Simulation summary

Compound  Symmetry  System  Theory  Remark  Result  lab value
SrPt2O6  #162  -  TM  -  electronic DOS in a window of about ±0.2 eV centered on the Fermi energy 1.060 states/eV per atom  -
FeS  #187  -  DFT (PBEsol)  not the ground state  electronic DOS in a window of about ±0.2 eV centered on the Fermi energy 0.895 states/eV per atom; average Fermi velocity 3.239 10⁵ m/s; spin polarization ratio near the Fermi energy -11.58 %; maximum site-projected spin moment 2.169 Bohr magnetons; magnetocrystalline anisotropy energy (positive for an easy axis) 0.246 meV per atom; volumetric magnetocrystalline anisotropy Kmc (positive for easy axis, negative for easy plane) 3.091 MJ/m³  FeS (NiAs type, P63/mmc): magnetic anisotropy constant = 0.01 MJ/m³; FeS (hexagonal): ordered moment = 4 μB (for Fe, neutron diffraction)
TaSnSSe3  #156  -  hybrid DFT (HSE06)  -  electronic DOS in a window of about ±0.2 eV centered on the Fermi energy 0.277 states/eV per atom  -
Sr5Ba  #123  -  WC  -  electronic DOS in a window of about ±0.2 eV centered on the Fermi energy 1.173 states/eV per atom  -
Pt2SnSi2  #194  -  DFT (LDA)  -  electronic DOS in a window of about ±0.2 eV centered on the Fermi energy 0.295 states/eV per atom  -
MgTaCo4Ga2  #123  uniaxially strained by +1.5% along [110]  OFR2  -  electronic DOS in a window of about ±0.2 eV centered on the Fermi energy 0.493 states/eV per atom; spin polarization ratio near the Fermi energy 63.50 %; maximum site-projected spin moment 0.416 Bohr magnetons  -
MnFe2PtCo2  #65  -  DFT (PBEsol)  doubtful: the cells may differ in a second way, such as a distortion that only some of them made, so their differences needn't come from the stated change  electronic DOS in a window of about ±0.2 eV centered on the Fermi energy 0.878 states/eV per atom; spin polarization ratio near the Fermi energy -60.90 %; maximum site-projected spin moment 3.313 Bohr magnetons  -
YSc2InC  #123  -  hybrid DFT (HSE06)  -  electronic DOS in a window of about ±0.2 eV centered on the Fermi energy 0.074 states/eV per atom  -
WP2  #36  [100], [001] shear strain component = +3.6%  LAK  -  electronic DOS in a window of about ±0.2 eV centered on the Fermi energy 0.166 states/eV per atom  -
NiAs-type NbS  -  -  optB88-vdW  -  electronic DOS in a window of about ±0.2 eV centered on the Fermi energy 0.707 states/eV per atom; average Fermi velocity 4.981 10⁵ m/s  -
Ag6Cu  #148  -  DFT (r2SCAN)  -  electronic DOS in a window of about ±0.2 eV centered on the Fermi energy 0.255 states/eV per atom; isotropic shear modulus μ (Hill approximation) 28.02 GPa; E_VRH 77.42 GPa; elastic stiffness c11 157.5 GPa; elastic stiffness c12 88.35 GPa; elastic stiffness c13 79.32 GPa  -
TiNi2Ga  #123  +0.8% isotropic strain within the (001) plane  optB86b-vdW  -  electronic DOS in a window of about ±0.2 eV centered on the Fermi energy 0.830 states/eV per atom; average Fermi velocity 2.499 10⁵ m/s  -
RuCu3Al3  R3m  -1% uniaxial strain along [11-20]  optPBE-vdW  -  electronic DOS in a window of about ±0.2 eV centered on the Fermi energy 0.547 states/eV per atom  -
Co2Ag2Cu3  #8  -  DFT (LDA)  -  electronic DOS in a window of about ±0.2 eV centered on the Fermi energy 0.759 states/eV per atom; spin polarization ratio near the Fermi energy -56.56 %; maximum site-projected spin moment 1.487 Bohr magnetons  -
HfTiMoPd  P4mm  +2.4% biaxial strain in the (001) plane  GAM  -  electronic DOS in a window of about ±0.2 eV centered on the Fermi energy 0.787 states/eV per atom; average Fermi velocity 3.516 10⁵ m/s; E_strain 16.03 meV per atom; mean in-plane stress σ∥ (positive = tensile) 6.415 GPa  -
Ta2Co3Al3  #99  -  DFT (r2SCAN)  -  electronic DOS in a window of about ±0.2 eV centered on the Fermi energy 0.649 states/eV per atom  -
ε-Au3In  -  [010], [100] shear strain component = +1.5%  DFT (r2SCAN)  -  electronic DOS in a window of about ±0.2 eV centered on the Fermi energy 0.292 states/eV per atom; E_strain 0.480 meV per atom; τ_shear 0.505 GPa  -
BaCuSO  #47  uniaxially strained by +0.75% along [001]  AM05  -  electronic DOS in a window of about ±0.2 eV centered on the Fermi energy 0.446 states/eV per atom; average Fermi velocity 4.138 10⁵ m/s  -
Cu3Ge  #221  -  PBEsol+D3(BJ)  -  electronic DOS in a window of about ±0.2 eV centered on the Fermi energy 0.295 states/eV per atom; average Fermi velocity 10.12 10⁵ m/s  -
ordered Al0.5Ga0.5  #166  -0.5% isotropic strain within the (0001) plane  hybrid DFT (HSE06)  -  electronic DOS in a window of about ±0.2 eV centered on the Fermi energy 0.335 states/eV per atom; average Fermi velocity 16.19 10⁵ m/s  -
TaMo2B2  P4/mbm  -  DFT (PBEsol)  -  electronic DOS in a window of about ±0.2 eV centered on the Fermi energy 0.487 states/eV per atom  -
CrAs  #109  in the unit cell of VAs  PBEsol+SOC  -  electronic DOS in a window of about ±0.2 eV centered on the Fermi energy 0.947 states/eV per atom; maximum site-projected spin moment 1.093 Bohr magnetons; maximum absolute m_orb over all atomic sites 0.007 Bohr magnetons  unstrained CrAs (orthorhombic MnP-type, Pnma): ordered moment = 1.7 μB (powder, for Cr, neutron diffraction)
RhIn2  #225  -  hybrid DFT (HSE06)  -  electronic DOS in a window of about ±0.2 eV centered on the Fermi energy 0.415 states/eV per atom; average Fermi velocity 10.73 10⁵ m/s  -
Cu3BiTe4  #215  -  DFT (r2SCAN)  -  electronic DOS in a window of about ±0.2 eV centered on the Fermi energy 0.564 states/eV per atom  -
LaCuSn2  #63  -  DFT (PBEsol)  -  electronic DOS in a window of about ±0.2 eV centered on the Fermi energy 0.275 states/eV per atom  -
Mn2Co3NiAu2N  #42  -1.5% isotropic strain within the (001) plane  hybrid DFT (HSE06)  -  electronic DOS in a window of about ±0.2 eV centered on the Fermi energy 0.332 states/eV per atom; spin polarization ratio near the Fermi energy -44.89 %; maximum site-projected spin moment 3.632 Bohr magnetons  -
Li3SbS4  #139  at 4.5 GPa  r²SCAN+D4  doubtful: the average over energy may be far from the value at the Fermi level itself, and can even change the other way  electronic DOS in a window of about ±0.2 eV centered on the Fermi energy 0.434 states/eV per atom  -
VO  #189  -  r²SCAN+SOC  doubtful: the run may have ended in a false, metastable or unconverged electronic or spin state  electronic DOS in a window of about ±0.2 eV centered on the Fermi energy 0.759 states/eV per atom; maximum site-projected spin moment 1.220 Bohr magnetons  -
Cu2Te  #63  -1% isotropic strain within the (010) plane  r²SCAN+D3(BJ)  -  electronic DOS in a window of about ±0.2 eV centered on the Fermi energy 0.416 states/eV per atom; E_strain 0.421 meV per atom; mean in-plane stress σ∥ (positive = tensile) -0.356 GPa  -
Ta2CrCo  #123  -  vdW-DF  -  electronic DOS in a window of about ±0.2 eV centered on the Fermi energy 0.872 states/eV per atom; average Fermi velocity 2.901 10⁵ m/s  -
Sc2Au2Cd3  #166  -3.6% isotropic strain within the (0001) plane  LAK  -  electronic DOS in a window of about ±0.2 eV centered on the Fermi energy 0.429 states/eV per atom  -
Ti2MnFeIr2Al2  #115  -  hybrid DFT (HSE06)  doubtful: the run may have ended in a false, metastable or unconverged electronic or spin state  electronic DOS in a window of about ±0.2 eV centered on the Fermi energy 0.250 states/eV per atom; spin polarization ratio near the Fermi energy -99.86 %; maximum site-projected spin moment 1.710 Bohr magnetons  -